Calculated properties

crystal & space group & system & theory & remark & result & measured \\
\hline
tetragonal FeNbO$_{6}$Pb$_{2}$ & P4/mmm, tetragonal & -1.6% isotropic strain within the (001) plane & r2SCAN & - & strain normal to the (001) plane 1.572 % & - \\
tetragonal Cd$_{5}$S$_{2}$Se$_{2}$Te & I$\bar{4}$m2, tetragonal & - & HSEsol & - & calculated band gap 1.30 eV & - \\
rutile TiO2 & P42/mnm & - & mBJ & - & hole mass (harmonic mean over directions) 2.473 m_e & TiO2 (anatase, I41/amd): hole mass 0.8 m_e \\
trigonal AlB$_{2}$P$_{2}$Sb & P3m1, trigonal & at the lattice parameters of B$_{2}$AlP$_{2}$As & MS2 & - & calculated band gap 0.57 eV & - \\
trigonal S$_{4}$Se$_{2}$V$_{3}$ & P$\bar{3}$m1, trigonal & - & rVV10 & - & lowest optical phonon at the zone centre (negative if imaginary) 24.31 cm⁻¹ & - \\
LaCuOSe & P4/nmm & +2% biaxial strain in the (110) plane & MACE-MPA-0 (machine-learned potential) & - & volume 18.8 Å³ per atom & unstrained LaCuOSe (P4/nmm): volume 18.19 Å³/atom (diffraction) \\
monoclinic AsNb$_{2}$O$_{10}$Ta & Pm, monoclinic & - & optB86b-vdW & - & hole mass (harmonic mean over directions) 1.720 m_e & - \\
MoReSe4 & - & sheet & PBE & - & formation energy -0.40 eV per atom & - \\
trigonal CoNiRuSi$_{6}$ & P3m1, trigonal & at 4.5 GPa & PBEsol & - & density of states within about 0.2 eV of the Fermi level 0.332 states/eV per atom & - \\
cubic NaNbO$_{3}$ & - & - & r2SCAN & - & volume 12.3 Å³ per atom & volume 12.24 Å³/atom (diffraction) \\
rhombohedral ordered Sc$_{0.5}$In$_{0.5}$N & R$\bar{3}$m, rhombohedral & -2.4% isotropic strain within the (0001) plane & r2SCAN & - & calculated band gap 2.09 eV & - \\
monoclinic MgO$_{3}$Zn$_{2}$ & Cm, monoclinic & +2% isotropic strain within the (001) plane & PET-OMat-S (machine-learned potential) & - & energy relative to the unstrained cell 6.007 meV/atom; mean in-plane stress, positive in tension 3.757 GPa & - \\
half-Heusler TiCoSb & F-43m & -2% biaxial strain in the (111) plane & PET-OMAD-S (machine-learned potential) & - & volume 16.0 Å³ per atom & - \\
TaNbC2 & P4/mmm & +1.5% uniaxial strain along [110], other dimensions held & r2SCAN & without LO-TO splitting & highest zone-center phonon 598 cm⁻¹ & - \\
hcp Au & P6$_{3}$/mmc, hexagonal & +1.6% isotropic strain within the (11$\bar{2}$0) plane & PET-OMat-S (machine-learned potential) & without LO-TO splitting & highest zone-center phonon 127 cm⁻¹ & - \\
A-type Y2O3 & P-3m1 & +2% biaxial strain in the (11-20) plane & PBEsol & - & lowest optical phonon at the zone centre (negative if imaginary) 134.3 cm⁻¹; mean electronic relative permittivity 4.486 & unstrained Y2O3 (Ia-3): electronic permittivity 3.7 (square of refractive index) \\
cubic Au$_{8}$Ca$_{3}$ & Im$\bar{3}$m, cubic & at 6 GPa & PBEsol & - & volume 20.4 Å³ per atom & - \\
Ca3Pb & Pm-3m & - & r2SCAN & - & volume 32.0 Å³ per atom & - \\
hexagonal Co$_{4}$TaW & P$\bar{6}$m2, hexagonal & - & rSCAN & - & calculated band gap 0.00 eV & - \\
cubic Ga & I$\bar{4}$3d, cubic & +3% axial strain in the [110] direction & PBE & doubtful & energy relative to the unstrained cell 1.799 meV/atom & - \\
rhombohedral MoN$_{5}$Ti$_{4}$ & R$\bar{3}$m, rhombohedral & -1.5% axial strain in the [0001] direction & PBEsol & - & lattice constant a 2.983 Å; lattice constant c 36.40 Å; density 6.348 g/cm³; mean distance to the nearest neighbour 2.098 Å; shortest distance from N to its first shell of neighbours 2.089 Å; longest distance from N to its first shell of neighbours 2.154 Å & - \\
trigonal HfN$_{3}$NbZr & P3m1, trigonal & - & PBE & - & density 9.736 g/cm³; mean distance to the nearest neighbour 2.240 Å; lattice constant a 3.199 Å; lattice constant c 7.786 Å; mean distance from the Nb site to its 6 nearest neighbours 2.242 Å & - \\
hexagonal NZr & P6$_{3}$/mmc, hexagonal & initial space group P63/mmc & PBEsol & - & formation energy -1.92 eV per atom & NZr (Fm-3m): formation enthalpy -1.8928 eV/atom (298.15 K) \\
orthorhombic GeO$_{6}$Si$_{2}$ & C222, orthorhombic & +1.5% isotropic strain within the (100) plane & CHGNet 0.3.0 (machine-learned potential) & - & energy relative to the unstrained cell 2.808 meV/atom; mean in-plane stress, positive in tension 1.954 GPa & - \\